| Formula | Space group | System | observed | Method | Remark | Result |
|---|---|---|---|---|---|---|
| hexagonal gallium monosulfide | - | -1.5% isotropic strain within the (0001) plane | unstrained GaS (P63/mmc): band gap 2.5 eV | HSE06@PBE | - | calculated bandgap energy 2.38 eV |
| Pb2ZrSnO6 | No. 42 | - | - | PET-OMAD-S+D3(BJ) (machine-learned potential) | - | cell volume per atom 13.7 A^3/atom |
| molybdomenite (lead(II) selenite) | - | ε_[100] = +1%, uniaxial | unstrained PbSeO3 (P21/m): band gap 3.17 eV | PBE0@PBE | - | calculated bandgap energy 4.70 eV |
| ordered Zr0.5Ti0.5O2 | No. 119 | -1% isotropic strain within the (001) plane | - | PBE | - | cell volume per atom 13.1 A^3/atom |
| Zr2SnSiO8 | No. 47 | using the Ge2SnSiO8 cell parameters | - | PBEsol | - | minimum optical phonon frequency ω_min at the Γ point (imaginary modes negative) -206.1 1/cm; average high-frequency dielectric constant 4.430; directionally averaged long-wavelength refractive index 2.105 |
| WCoPtNi | No. 47 | - | - | PBEsol | - | volumetric mass density 16.25 g cm⁻³; average nearest-neighbor distance ⟨d_NN⟩ 2.564 Å; unit-cell edge length a 3.529 Å; unit-cell parameter b 3.722 Å; c lattice constant 3.864 Å; ⟨d⟩ from the W site to its 12 NNs 2.621 Å |
| cubic silver tantalate | - | - | AgTaO3 (R3c): volume 12.10 Å³/atom (diffraction) | PBE | - | cell volume per atom 12.5 A^3/atom |
| WGeSi | I4mm | +1.5% biaxial strain in the (100) plane | - | LAK | - | near-Fermi-level density of states (DOS, window half-width ≈ 0.2 eV) 0.112 states/eV per atom |
| NbMoN2 | P-3m1 | - | - | PET-OMat-S (machine-learned potential) | - | modulus of rigidity (Hill average) 192.4 GPa; Young's modulus E in the Hill approximation 480.8 GPa; C11 491.0 GPa; C12 201.8 GPa; C13 205.1 GPa; C33 712.1 GPa |
| ordered Cd0.5Zn0.5S | No. 115 | ε_[110] = +2%, uniaxial | - | PBEsol | - | electron effective mass 0.15 m₀ |
| InAl2As3 | No. 44 | using the InAl2P3 cell parameters | - | r2SCAN | - | calculated bandgap energy 1.55 eV |
| ScSbSe2Te | No. 160 | -0.8% isotropic strain within the (0001) plane | - | LDA | doubtful | near-Fermi-level density of states (DOS, window half-width ≈ 0.2 eV) 0.131 states/eV per atom |
| Cd3S2Se | No. 8 | -2.25% isotropic strain within the (100) plane | - | PBEsol | - | electron effective mass 0.09 m₀ |
| h-BN | P63/mmc | - | - | rev-vdW-DF2 | - | electron effective mass 0.52 m₀ |
| ordered MgSe0.5S0.5 | No. 186 | - | - | HSE06@PBE | - | calculated bandgap energy 3.75 eV |
| fcc cobalt metal | - | - | saturation moment per atom 1.7 μB (fcc, bulk phase value) | WC | - | net magnetization 1.66 μ_B/atom |